First-principles data

Formula & Symmetry & System & Functional & Remark & Result & measured \\
\hline
Ge3Si2C & Imm2 & +1.5% uniaxial strain along [001] & SevenNet-0 (machine-learned potential) & - & cell volume per atom 17.8 Å³ per atom & - \\
AlN & - & - & r2SCAN meta-GGA & - & arithmetic mean of the Voigt and Reuss shear moduli 134.4 GPa; aggregate Young's modulus Y (VRH) 332.8 GPa; C$_{11}$ 412.1 GPa; C$_{12}$ 139.6 GPa; C$_{13}$ 104.1 GPa & shear modulus 135 GPa (isotropic average of measured elastic constants), Young's modulus 308 GPa (298 K), C11 390 GPa (wurtzite), C12 140 GPa, C13 99 GPa \\
BaZnOS & Cmcm & -2% uniaxial strain along [100] & r2SCAN meta-GGA & - & a-axis length 3.875 Å; lattice parameter b 13.05 Å; lattice parameter c 6.129 Å; crystallographic density D$_{x}$ 5.376 g/cm³; average nearest-neighbor distance 2.279 Å; shortest S–neighbor distance in the first coordination shell 2.307 Å & BaZnOS (Cmcm): a = 3.962, b = 12.854, c = 6.117 Å (240 K, diffraction, on the paper's own axes) \\
GdAuIn & P-62m & - & r2SCAN meta-GGA & - & largest on-site spin moment 6.839 μB & - \\
alpha-TeVO$_{4}$ & P2$_{1}$/c & uniaxial strain ε = +4.5% along [100] & PET-OMat-S (machine-learned potential) & - & E$_{strain}$ 6.540 meV per atom; applied uniaxial stress (σ > 0 for tension) 3.434 GPa & - \\
willemite-II Si$_{3}$N$_{4}$ & - & uniaxial strain ε = +1.6% along [001] & GGA-PBE & doubtful: the k-points may have missed a band edge, or a crossing of bands & electron band mass 0.72 mₑ & Si3N4 (amorphous): electron mass 0.5 m_e (film, approximate value) \\
Co$_{6}$GeSi$_{5}$ & Pmm2 & uniaxial strain ε = -1.5% along [001] & GGA-PBEsol & - & density of states within about 0.4 eV of the Fermi energy 0.696 states/eV per atom; spin polarization ratio near the Fermi energy -5.85 %; largest on-site spin moment 0.423 μB; E$_{strain}$ 2.672 meV per atom; applied uniaxial stress (σ > 0 for tension) -5.208 GPa & - \\
Mo$_{3}$Cr$_{3}$Si$_{2}$ & R32 & - & CHGNet 0.3.0 (machine-learned potential) & - & cell volume per atom 13.4 Å³ per atom & - \\
Na$_{2}$O$_{6}$BrCl & Cm & - & GGA-PBEsol & - & cell volume per atom 16.1 Å³ per atom & - \\
wurtzite MgTe & - & under an applied pressure of 4 GPa & GW (G₀W₀@PBE) & - & calculated band gap 4.15 eV & MgTe (β, wurtzite, P63mc) at ambient pressure: band gap 3.49 eV (direct) \\
PbNbO$_{3}$ & Pm-3m & - & GGA-PBE & - & crystallographic density D$_{x}$ 8.483 g/cm³; average nearest-neighbor distance 2.211 Å; a-axis length 4.084 Å; average Pb-site bond length (12 nearest neighbors) 2.888 Å & - \\
PbSnSSe & Pmm2 & under biaxial strain of -2.25% in the (001) plane & optB86b-vdW & - & cell volume per atom 26.7 Å³ per atom & - \\
MnSO$_{4}$ & Cmcm & ferromagnetically ordered & r2SCAN+rVV10 & - & net magnetization 0.83 μ_B/atom & - \\
CaPbTi$_{2}$O$_{6}$ & P4/mmm & - & GGA-PBE & doubtful: it includes the strain energy of another functional's geometry & formation energy from the elements -2.67 eV per atom & - \\
CuHFCl & R3m & under biaxial strain of +1% in the (0001) plane & r2SCAN+D4 & - & E$_{strain}$ 0.993 meV per atom; mean in-plane stress (negative in compression) 0.930 GPa & - \\
PtNiGe & Pm & uniaxial strain ε = -2% along [001] & GGA-PBEsol & - & d$_{max}$ from Pt to its first coordination shell 2.904 Å; strain averaged over the two transverse directions 0.901 % & - \\